Calculated properties

perturbation theory for the dielectric response (r2SCAN) gives Ca(OH)2 (hydrated lime) [P-3m1] a high-frequency dielectric constant ε∞ used in the polaron model of 2.59. r²SCAN gives ThOS (thorium oxide sulfide) [P4/nmm] a shear modulus of 68 GPa and an elastic modulus of 177 GPa. Our DFT code (PBEsol) predicts that Al2O3: α-Al2O3 with 1 Ga and 1 O added, and 1 Al removed, structure 7eda8c has an energy relative to the initial configuration of -0.38 eV. r²SCAN gives NaBaVO4 (sodium barium orthovanadate) [P3m1] a volume per atom of 15.3 Å3/atom. HSE gives NaAs4O6Cl [Cm] a theoretical VBM–CBM gap of 4.60 eV. r²SCAN gives the (01-15) surface of RbLa2H2S2 [P-3m1] a specific surface energy of 0.42 J m-2. Our DFT code (LDA) predicts that Ge impurity in Cu at 550 °C and +0.4 GPa (remark: positive pressure is hydrostatic tension) has a binding energy of the solute–vacancy pair of 0.316 eV, an activation barrier for impurity exchange with a neighbouring vacancy of 0.520 eV and a log base 10 of the solute diffusivity in square centimeters per second of -13.61. r²SCAN gives a hydrogen interstitial (H_{i}) in RhMg2 [I4/mmm] a binding energy Eb of one inserted H atom of 0.28 eV, a partial atomic volume of a single added H atom of 3.2 Å3 and a change in the cell's net magnetic moment due to a single hydrogen interstitial of 0.00 μB. r2SCAN+rVV10 gives omeiite (OsAs2) [Pnnm] a formation energy of -0.29 eV/atom. r²SCAN gives NiCa [R-3m] a volume per atom of 19.1 Å3/atom. VASP (tuned hybrid, single points) gives an excess hole in rutile-structured SnO2 a polaron stabilization energy of 0.270 eV, a hopping barrier of 0.364 eV and an optical trap energy of 1.80 eV. r2SCAN+rVV10 predicts that CaB2C2(001) [I4/mcm] has a specific surface energy of 1.57 J m-2. r²SCAN predicts that HfO2: monoclinic HfO2 with 1 N, 1 Si and 1 H added, and 1 O removed, in charge state +2, structure 31a672 has an energy relative to the initial configuration of -1.73 eV. a hydrogen-like model (on r2SCAN+rVV10's band mass) gives Be on B's site in BPSe2S2 [P-4] (remark: a hydrogen-like estimate) a dopant acceptor ionization energy EA − EV of 0.11 eV and an ionization energy of the deepest defect level, measured from the nearer band edge of 0.11 eV. VASP (PBEsol) gives Cu2O, doped with 10^18 cm⁻³ N, grown at 900 °C with anion share 0.2 and 10^−2 bar of hydrogen, annealed at 400 °C (remark: hydrogen from H2 or its compound with the anion, whichever gives it the lower chemical potential) an acceptor level above the valence band maximum of 0.145 eV. HSE predicts that příbramite (copper antimony diselenide) has a theoretical Eg (direct) of 0.99 eV. r²SCAN gives Mg4Ca3Si4(100) [Immm] an Ea(H2(g) dissociative adsorption, r2SCAN) of 0.13 eV, a ΔE‡_diss(H2*, r²SCAN) of 0.23 eV, a r2SCAN saddle-point energy for H2 dissociation of 0.13 eV and an adsorption energy of the undissociated H2 molecule with the r²SCAN meta-GGA of -0.09 eV. HSE06+D3 predicts that Tl2O (thallous oxide) [R-3m] has a formation energy of -0.49 eV/atom. In the lab, it shows a formation enthalpy of -175 kJ/mol (298 K). Our DFT code (PBEsol) gives the defect complex in GaAs obtained by removing 2 Ga and adding 1 As, 1 Zn and 1 H (q = −2, configuration 293294) an energy relative to the initial configuration of -0.68 eV. r2SCAN+rVV10 predicts that the (100) surface of NaN3 (sodium azide) [Cmce] has a specific surface energy of 0.10 J m-2. VASP (PBE) gives a 0.8 µm, 1×10¹⁵ cm⁻³ doped Al3GaAs4 layer a reverse breakdown voltage VBR of 30.9 V, a log10 of the tunneling current density at breakdown of -17.9 A/cm², a v_drift of electrons at breakdown of 0.624 10⁷ cm/s and a field at which the hole ionization coefficient β equals 10⁴ cm⁻¹ of 0.408 MV/cm. the study of a defect (r2SCAN+rVV10, against HSE06's band edges) predicts that a lead dopant on a bismuth site (Pb_{Bi}) in alpha-NaFeO2-type BiKSe2 has a defect formation energy (DFE) with EF at the center of the band gap, under defect-favoring growth conditions of 0.14 eV. r²SCAN predicts that C15 Ni2Sc has a density of 6.71 g cm⁻³, an energy above the convex hull of competing phases of -65 meV/atom, a cohesive energy of 4.93 eV/atom and a N(EF) of 0.63 per eV per atom. r²SCAN gives PdCaH [Cmcm] a volume per atom of 15.9 Å3/atom. r²SCAN predicts that Li3CsF4 [P-62c] has a r2SCAN-calculated ε_inf of 1.95. r²SCAN gives ThGeTe [P4/nmm] a volume per atom of 27.6 Å3/atom. r²SCAN gives W2B (tungsten hemiboride) [I4/mcm] a formation energy of -0.27 eV/atom. Experimentally, W2B (I4/mcm) has a formation enthalpy of -66.9 kJ/mol, or -0.231 eV/atom (tetragonal, 298 K). Our DFT code (r2SCAN) predicts that c-AlN with 10^16 cm⁻³ of Mg incorporated during growth (1100 °C, anion share 0.8, 10^−1 bar hydrogen) and a subsequent anneal at 1100 °C (remark: hydrogen from H2 or its compound with the anion, whichever gives it the lower chemical potential) has an electronic chemical potential μe at T = 300 K of 0.302 eV and a supersaturation Δμ of -0.949 eV. r²SCAN gives Rh8La4P9 [Cmcm] a density of 7.65 g cm⁻³, an energy above the convex hull of competing phases of -10 meV/atom, a cohesive energy of 5.49 eV/atom and a N(EF) of 0.40 per eV per atom. r²SCAN predicts that NaSbB2O6 [R-3] (element: Na) has a binding energy of the most weakly bound Na atom of 6.11 eV, an extraction voltage of the most weakly bound Na atom of 6.11 V, an effective volume of the most weakly bound Na atom of 3.9 Å3 and a change in total magnetic moment of the cell on removing one Na atom of 1 μB. r²SCAN predicts that calcite LuBO3 [R-3c] has a volume per atom of 11.3 Å3/atom. In the lab, it shows a volume of 11.31 Å³/atom (diffraction). B3LYP-D3(BJ) saddle energies with OrbMol vibrations in transition-state theory predicts that triethyl(dimethylamido)tin(IV) at a process temperature of 350 °C has a log10 of the oxide selectivity of 6.78.